DFT results

Formula	Symmetry	expt.	Method	Remark	Result
monoclinic Sr2P2Se6	P21/c	-	HSE06	-	calculated direct band gap 3.20 eV
KSbO2	C2/c	-	HSE06	-	calculated direct band gap 2.82 eV
tetragonal BaSiN2	I-42d	BaSiN2 (Cmce): band gap = 4.1 eV (powder, diffuse reflectance)	r²SCAN	-	calculated direct band gap 2.90 eV
orthorhombic GeBrF	Pnma	-	HSE06	-	calculated direct band gap 3.12 eV
monoclinic Pb5Sr3TeBr14	Cm	-	HSE06+D3	-	calculated direct band gap 2.60 eV; density 6.12 g/cm^3; energy relative to competing phases 15 meV per atom
RbAu	Pnma	-	HSE06	-	calculated direct band gap 0.84 eV
chalcopyrite zinc silicon arsenide	I-42d	smallest direct gap = 2.13 eV (chalcopyrite, 300 K, A transition, pseudodirect material)	HSE06	-	calculated direct band gap 1.77 eV
orthorhombic InBaKAs2	Ima2	-	HSE06	-	calculated direct band gap 1.80 eV; density 4.42 g/cm^3
hemimorphite (Zn4Si2O7(OH)2·H2O)	-	-	HSE06	-	calculated direct band gap 5.46 eV
monoclinic BaTe2O5	P2/c	-	r²SCAN	-	calculated direct band gap 3.35 eV
orthorhombic zinc selenocyanate	P212121	-	r²SCAN	-	calculated direct band gap 4.06 eV
trigonal Th3Ba3Sb2As4	P-3m1	-	HSE06	-	calculated direct band gap 0.63 eV
tetragonal AlNaTe2	I4/mcm	-	HSE06	-	calculated direct band gap 2.03 eV
rhombohedral CrAgTe2	R3m	-	HSE06	-	calculated direct band gap 1.16 eV
orthorhombic sodium metasilicate	Cmc21	-	HSE06	-	calculated direct band gap 6.06 eV
rhombohedral lithium thiocyanate	R3m	-	HSE06	-	calculated direct band gap 5.40 eV; density 1.65 g/cm^3; energy relative to competing phases 253 meV per atom
spinel CdIn2Se4	Fd-3m	CdIn2Se4 (α, P-42m): smallest direct gap = 1.65 eV (thermoreflectance)	HSE06	-	calculated direct band gap 1.28 eV
BaS2	I4/mcm	-	HSE06	-	calculated direct band gap 2.70 eV
B1 aluminum nitride	-	AlN (F-43m): smallest direct gap = 5.93 eV (film, spectroscopic ellipsometry)	r²SCAN	-	calculated direct band gap 6.53 eV
tetragonal zircon BiVO4	I41/amd	-	HSE06	-	calculated direct band gap 3.74 eV
trigonal Hf2CuSe4Br	P-3m1	-	HSE06+D3	-	calculated direct band gap 1.57 eV; density 7.29 g/cm^3; energy relative to competing phases 50 meV per atom
Sc2Te3	Fddd	-	HSE06	-	calculated direct band gap 0.60 eV; calculated band gap including spin-orbit coupling 0.25 eV
monoclinic rubidium germanium chloride	P21/m	optical gap = 3.9 eV (powder, UV-visible absorption edge)	HSE06	-	calculated direct band gap 4.62 eV
orthorhombic Rb2SiAs2	Ibam	-	HSE06	-	calculated direct band gap 2.19 eV
rhombohedral lithium bismuthate	R3c	LiBiO3 (Pccn): optical gap = 1.63 eV (diffuse reflectance)	HSE06	-	calculated direct band gap 1.84 eV
tetragonal ZnCuAsSe4	I-4	-	HSE06	-	calculated direct band gap 1.27 eV
orthorhombic Sb8O11	Imm2	-	HSE06	-	calculated direct band gap 2.67 eV
orthorhombic GeSiSbP3	Pnma	-	r²SCANh	-	calculated direct band gap 2.16 eV; density 3.65 g/cm^3
Sm2Ti2O7	P21	Sm2Ti2O7 (pyrochlore, Fd-3m): optical gap = 3.8 eV (powder, 298 K, direct, UV-visible absorption Tauc plot)	HSE06	4f levels left out	calculated direct band gap 4.61 eV
Tl2CdSe2	I-42d	-	HSE06	-	calculated direct band gap 1.37 eV
Zn2P2S6	C2/m	-	HSE06	-	calculated direct band gap 3.58 eV
tetragonal AgNaKPS4	I-4	-	r²SCAN	-	calculated direct band gap 2.46 eV